First-principles data

[revPBE] YNbO4 in P-4m2 (remark: doubtful): mean electron effective mass = 0.65 electron masses
[GW (G0W0 from PBE)] wurtzite MgTe, at 3 GPa: calculated band gap = 3.92 eV [measured: MgTe (β, wurtzite, P63mc) at ambient pressure: band gap = 3.49 eV (direct)]
[GGA-PBEsol] MgO in Fm-3m (remark: without LO-TO splitting): highest zone-center phonon frequency = 386 cm⁻¹ [measured: highest zone-centre phonon = 396.5 cm⁻¹ (rocksalt, single crystal, 295 K, infrared reflectance)]
[PBE0] marcasite FeS2: calculated smallest direct gap = 3.464 eV